strained cells' levels (r2SCAN, without spin-orbit coupling) predicts that ordered Sn₀.₅Ge₀.₅Se₀.₅S₀.₅ (#160) has an electron deformation potential of 2.6 eV.
r²SCAN predicts that Eu2FeH6 (Fm-3m) has an enthalpy of formation of -0.58 eV per atom.
r²SCAN gives W₄Re₈Al₈Si₁₅Bi₄Sb (#139) a magnetic moment per atom of 0.00 Bohr magnetons per atom.
r2SCAN+U gives NdCuO₃ (#62) a shear modulus of 56 GPa and an E-modulus of 146 GPa.
vdW-DF-cx gives Ba3ThTl2Sn6 (P-3m1) a ρ_calc of 7.47 g/cm3, an energy above the convex hull of competing phases of 80 meV/atom and a DOS at the Fermi level of 0.162 per eV per atom.
r²SCAN gives Bi₄Sc₂In₆Ga₄O₂₁ (0 1 0) (#8) a γ_surf of 1.03 J m⁻².
r2SCAN+rVV10 predicts that bcc technetium (no spin) has an enthalpy of formation of 0.23 eV per atom.
phonons alone in r2SCAN, at 300 K gives YCuZn₄ (#187) an electron mean free path λ at 300 K (r2SCAN) of 8.9 nm.
phonons alone in r2SCAN, at 300 K gives Zr₃BeB₃N (#160) (spin-orbit: if heavy) a phonon-limited electrical resistivity at 300 K (r2SCAN, including any spin-orbit correction) of 16.21 μΩ-cm and an electron mean free path λ at 300 K (r2SCAN, with any SOC correction) of 19.6 nm.
r²SCAN gives Ti₃Mo₄C₇ (#156) (spin-orbit: if heavy) an electrical resistivity due to phonon scattering at 300 K in the direction of highest conductivity (r²SCAN plus any spin-orbit coupling correction) of 20.05 μΩ-cm, a resistivity anisotropy ρ_max/ρ_min (r2SCAN, with any spin-orbit correction) of 6.23, a Ziman resistivity ρe-ph at T = 77 K (r²SCAN plus SOC correction, if any) of 1.34 μΩ-cm, a temperature coefficient of resistivity (TCR) due to electron-phonon scattering at 300 K of 0.520 % per K, a Drude relaxation time at 300 K (r2SCAN, with any spin-orbit correction) of 25.9 fs and a plasma energy ħω_p calculated with r2SCAN, including any SOC shift of 2.60 eV.
In experiments on BaAg2GeS4 (I-42m), the volume is 23.36 Å³/atom (diffraction). r²SCAN predicts that BaAg₂GeS₄ (#23) has a volume per atom of 23.9 Å3/atom.
r²SCAN gives FeSi-type RhSn a magnetic moment per atom of 0.00 Bohr magnetons per atom.
r²SCAN predicts that LiPt₂Al₄ (#166) has an enthalpy of formation of -0.95 eV per atom.
HSE06 predicts that ordered CuIn₀.₅Ga₀.₅O₂ (#164) has a calculated bandgap energy of 1.88 eV.
r²SCAN gives HgTe3 (C2) a calculated smallest direct band-gap energy Eg,dir of 1.00 eV.
r²SCAN gives ordered Hf₀.₂₅Zr₁.₇₅O₃S (#4) a volume per atom of 12.6 Å3/atom.